{"formula": "InI", "sg": "Cmcm", "experiment": "volume = 37.20 Å³/atom (diffraction)", "xc": "r²SCAN+rVV10", "cell volume per atom [Å³ per atom]": 36.0}
{"formula": "alpha-WB", "sg": "I41/amd", "experiment": "volume = 10.27 Å³/atom (diffraction)", "xc": "revPBE", "cell volume per atom [Å³ per atom]": 10.6}
{"formula": "chiolite (Na5Al3F14)", "experiment": "volume = 11.63 Å³/atom (diffraction)", "xc": "HSE06 hybrid DFT", "cell volume per atom [Å³ per atom]": 11.8}
{"formula": "Ba3Ho2P4S16", "sg": "Pbcn", "experiment": "volume = 24.58 Å³/atom (293 K, diffraction)", "xc": "DFT (PBE)", "cell volume per atom [Å³ per atom]": 25.8}
{"formula": "Y2Mo4O15", "sg": "P21/c", "experiment": "volume = 15.79 Å³/atom (293 K, diffraction)", "xc": "PBE+D3", "remark": "D3 may have made this false", "cell volume per atom [Å³ per atom]": 15.9}
{"formula": "BiTeCl", "sg": "P63mc", "xc": "AM05", "remark": "it relaxed far from the starting structure", "cell volume per atom [Å³ per atom]": 47.4}
{"formula": "rocksalt HfC", "xc": "optB88-vdW", "cell volume per atom [Å³ per atom]": 12.6}
{"formula": "HgF", "sg": "I4/mmm", "experiment": "volume = 18.25 Å³/atom (diffraction)", "xc": "vdW-DF3-opt2", "cell volume per atom [Å³ per atom]": 18.8}